First-principles data

Calculations on Ni [Fm-3m] with r2SCAN meta-GGA yield a volume of 10.5 Å³/atom. When it is measured, the volume is 10.94 Å³/atom (diffraction). With WC, we obtain for TiSnSi2O8 [P3] a theoretical Eg of 3.54 eV. Calculations on ordered In0.5Al0.5N [P3m1] with B3LYP yield a theoretical Eg of 2.42 eV. Experimentally, In0.5Al0.5N (alloy, wurtzite, P63mc) has an optical gap of 2.56 eV (film, sputtered on sapphire, degenerate n-type 10^20-10^21 cm-3, Burstein-Moss shifted). With DFT (PBEsol), we obtain for Mn2Cu3 [I4/mmm] (-1% [100] uniaxial strain) a unit cell dimension c of 13.65 Å, a theoretical density of 8.130 g cm⁻³, an avg. NN distance rNN of 2.511 Å, a shortest bond length from Mn to its first coordination sphere of 2.516 Å, a distance from Mn to its farthest first-shell neighbor of 3.030 Å and a mean ε_trans of 0.491 %. With DFT (PBEsol), we obtain for BaGa2H2 [P-3m1] (+3% uniaxial strain along [0001], other dimensions held) an average DOS within approximately ±0.2 eV of the Fermi level of 0.067 states/eV per atom, an elastic strain energy of 2.030 meV atom⁻¹ and an axial stress under uniaxial loading (tensile positive) of 1.628 GPa. With GFN1-xTB (tight binding), we obtain for 4H-copper [P6_3/mmc] a lowest optical phonon frequency at Γ (imaginary shown as negative) of 47.29 cm⁻¹. Calculations on cubic cesium lead iodide (under 1 GPa pressure) with DFT (PBEsol) yield a lattice parameter along the a axis of 6.159 Å, a theoretical density of 5.122 g cm⁻³, an avg. NN distance rNN of 3.335 Å, a shortest bond length from I to its first coordination sphere of 3.080 Å, a distance from I to its farthest first-shell neighbor of 3.080 Å and a (V − V0)/V0 of -4.923 %. In the lab, CsPbI3 (cubic perovskite, Pm-3m) at ambient pressure shows a = 6.289 Å. Calculations on InGa2AlO6 [R3] (-2.4% isotropic strain within the (0001) plane) with HSE06@PBE yield a theoretical Eg of 4.59 eV. With DFT (PBE), we obtain for Li7NbO6 [R3] (-1% isotropic strain within the (0001) plane) an electron band mass of 2.51 m_e. With PET-OMat-S (machine-learned potential), we obtain for MnFePt4Al2 [R-3m] a lowest optical phonon frequency at Γ (imaginary shown as negative) of -26.87 cm⁻¹. Calculations on In3Ga2NSb4 [R3m] with PET-OMAD-S (machine-learned potential) yield a single-crystal elastic constant C44 of 16.22 GPa. Calculations on hafnium germanate [Cmmm] (-2.4% (010) biaxial strain, out-of-plane dimension fixed) with DFT (PBEsol) yield a lowest optical phonon frequency at Γ (imaginary shown as negative) of 67.10 cm⁻¹, a mean clamped-ion dielectric constant of 4.542 and a mean long-wavelength refractive index of 2.131.